First-principles data

Formula  Symmetry  System  measured  Method  Atomic volume [Å^3/atom]
Cu₃Bi₄AgO₄S₄  P4̄2m  -  -  r²SCAN+rVV10  16
WAuCuTe₄  I222  -  -  r²SCAN  31
calcium pyrotantalate  Imma  -  Ca2Ta2O7 (Fd-3m): volume 12.67 Å³/atom (diffraction)  r²SCAN  13
ditantalum nitride  P3̄1m  -  -  r²SCAN  13
SnGeTeS  R3m  -  -  r²SCAN+rVV10  26
α-tin selenide  -  -  SnSe (Fm-3m): volume 27.27 Å³/atom (diffraction)  r²SCAN+rVV10  27
Ta₆Te₅  Cmcm  -  -  rev-vdW-DF2  27
PtNiHgO₄  P4₁22  -  -  r²SCAN+U  12
Al₄Mn₃Ge₂  Immm  -  -  r²SCAN  14
Ge2Te3  C2  -  -  r²SCAN+rVV10  34
KNaRuOsO6  P63mc  -  -  r²SCAN+rVV10  13
CuBaBSe₃  P2₁  -  -  HSE06  26
AcLaO₂Te  P3m1  -  -  r²SCAN+rVV10  24
Ti₅Sc₂O₁₃  C2/c  -  -  r²SCAN  11
In₆Pt₂Ni  I4/mmm  -  -  r²SCAN  21
calcite-type aluminum orthoborate  -  -  volume 7.91 Å³/atom (diffraction)  r²SCAN+rVV10  8
molybdenum dioxide  I4/m  -  MoO2 (P21/c): volume 10.83 Å³/atom (diffraction)  r²SCAN+U  15
GeTe₂O₈  Cc  -  -  r²SCAN+rVV10  13
tantalum carbide  P6₃/mmc  -  TaC (Fm-3m): volume 11.04 Å³/atom (diffraction)  r²SCAN  11
CaAlGeCl7  P3  -  -  r²SCAN+rVV10  31
Sn₂BaP₂  R3̄m  without spin polarization  -  r²SCAN  28
AlGaRu  Fdd2  -  -  r²SCAN  14
ThGe  Cmcm  -  ThGe (Fm-3m): volume 27.72 Å³/atom (diffraction)  r²SCAN  26
Hg₅S₄O₁₄  C2  -  -  rev-vdW-DF2  17
TaTiGdCaO₇  Imma  -  -  r²SCAN  12
lithium monoboride  R3̄m  -  -  r²SCAN+D4  11
full-Heusler Co₂MnAs  -  -  -  r²SCAN  12
NaInS2  R-3m  -  volume 20.76 Å³/atom (diffraction)  r²SCAN  21
Ti₂Ag₃NaSe₆  P1  -  -  r²SCAN+rVV10  22
LuO₄N  I4̄  -  -  r²SCANh  18
TlGeTaO₅  C2/c  -  -  r²SCAN  14
Rh₃Mg₂Dy  P3̄m1  -  -  r²SCAN  16